Formula  Symmetry  Functional  Remark  Highest optical phonon frequency at Γ [cm⁻¹]  experiment
SrAcGaTiO6  P4/nmm  PBE0  without LO-TO splitting  814  -
rhombohedral As2Te2Se  R-3m  HSE06+D3  without LO-TO splitting  237  -
orthorhombic Sc2TiO5  Cmcm  DFT-r2SCAN  without LO-TO splitting  783  -
triclinic Zr7TiNb8O24N8  P1  DFT-HSE06  without LO-TO splitting  852  -
InTaOF4  P4/mmm  DFT-HSE06  without LO-TO splitting  631  -
Cs2AuPO4  C2/m  DFT-r2SCAN  without LO-TO splitting  1120  -
rhombohedral Ca7Si16O39  R3  DFT-PBEsol  without LO-TO splitting  1219  -
orthorhombic K2Hf3O6(O2)  Cmcm  DFT-HSE06  without LO-TO splitting  953  -
trigonal Ba5Ta4O15  P-3m1  r2SCANh  without LO-TO splitting  878  -
monoclinic Zn4SiO6  P2_1  DFT-r2SCAN  without LO-TO splitting  946  -
smirnite (Bi2O2(TeO3))  -  r2SCAN+rVV10  without LO-TO splitting  766  Bi2O2(TeO3) (Aem2): highest zone-centre phonon = 762 cm⁻¹ (nanostructure, 20 nm, Raman)
HfP2O7  P-1  DFT-r2SCAN  without LO-TO splitting  1291  -
rhombohedral PdS2  R-3m  HSE06+D3  without LO-TO splitting  370  PdS2 (Pbca): highest zone-centre phonon = 482 cm⁻¹ (film, 10 nm, polarized Raman)
monoclinic V2Mo2O11  C2/m  r2SCAN+U  without LO-TO splitting  1029  -
monoclinic MgZnWO4F2  P2/c  r2SCANh  without LO-TO splitting  936  -
tetragonal LiLuF4  I4_1/amd  DFT-r2SCAN  without LO-TO splitting  655  -
monoclinic Pb4MgSeS4  C2/m  r2SCAN+rVV10  without LO-TO splitting  251  -
hexagonal ScNb3O6  P-62m  r2SCANh  without LO-TO splitting  677  -
rhombohedral Pb3Bi2Te6  R-3m  r2SCAN+rVV10  without LO-TO splitting  137  -
LiCaCuGeS4  Pc  DFT-r2SCAN  without LO-TO splitting  412  -
LaBiAl2O6  R3  r2SCANh  without LO-TO splitting  766  -
trigonal Ba3Sc2IrO9  P-3m1  DFT-HSE06  without LO-TO splitting  785  -
triclinic ZrMo8O26  P-1  r2SCAN+rVV10  without LO-TO splitting  1016  -
LuGaO3  P21/c  r2SCANh  without LO-TO splitting  814  -